First-principles data

Formula	Symmetry	System	Theory	Remark	Result	observed
InGa3N4	P3m1	-	PBE	-	cell volume per atom 12.8 Å³ per atom	-
ordered In₀.₅Ga₀.₅Se	-	ultrathin sheet, in-plane ε_xx = ε_yy = +0.75%	PBEsol	-	average nearest-neighbor distance 2.561 Å; vertical distance between the top and bottom atoms 5.066 Å; shortest Se–X distance (X in the first shell) 2.513 Å; largest Se–ligand distance in the first coordination shell 2.614 Å	-
La₂LuAlO₆	C2/m	[010] axis strained uniaxially by -2.4%	PBEsol	-	cell volume per atom 12.5 Å³ per atom	-
ZnHgF₃	R3̄c	-	PBE+D3(BJ)	-	density of electronic states g(E) within roughly 0.2 eV on either side of the Fermi level 0.476 states/eV per atom	-
ordered W₀.₅Mo₀.₅Al₅	P312	-	EAM (force field)	without LO-TO splitting	maximum zone-center phonon frequency (no LO-TO splitting) 280 cm-1	-
MnVAsSb	P3m1	under 4 GPa pressure	PBEsol	-	magnetic moment 0.80 μ_B/atom	-
TiPt₃S₆Se₂	P3m1	biaxial ε_∥ = -1.2%, (0001) plane	PBE+D3(BJ)	-	relative change in the (0001) interplanar spacing 1.911 %	-
ordered Ba₀.₅Ca₀.₅TiO₃	R3m	-	r2SCAN	-	hole conductivity effective mass (directional harmonic mean) 1.294 mₑ	-
Te₅Se₇	P1	+2% (001) biaxial strain, out-of-plane dimension fixed	r2SCAN+D3(BJ)	doubtful: it relaxed to a cell whose proportions differ from the given one's by over 8%	E_strained − E_unstrained 4.731 meV/atom; average in-plane normal stress (+ tensile, − compressive) 1.282 GPa	-
Ta2WMo2	I4mm	-1.5% biaxial strain in the (001) plane	EAM (force field)	-	cell volume per atom 16.3 Å³ per atom	-
ordered LiTa₀.₅Nb₀.₅O₃	R3̄	uniaxially strained by +1.5% along [0001], zero transverse strain	HSE06@PBE	-	computed bandgap energy 4.65 eV	-
Ga₃AlPBi₃	Cm	-	PET-OMAD-S (machine-learned potential)	-	compression modulus 46 GPa	-
Cr₂GeO₄F₂	Pnma	-	CHGNet 0.3.0 (machine-learned potential)	not the ground state	min. optical phonon freq. at Γ (imag. as negative) 81.02 cm-1	-
wurtzite BP	-	-	rev-vdW-DF2	-	cell volume per atom 11.7 Å³ per atom	BP (F-43m): volume = 11.77 Å³/atom (diffraction)
ordered InGa₀.₅Al₀.₅S₃	R3	-	SevenNet-0 (machine-learned potential)	without LO-TO splitting	maximum zone-center phonon frequency (no LO-TO splitting) 334 cm-1	-
Li₃SeS₂	P4/mmm	-	revPBE+D3(BJ)	-	density of electronic states g(E) within roughly 0.2 eV on either side of the Fermi level 0.311 states/eV per atom	-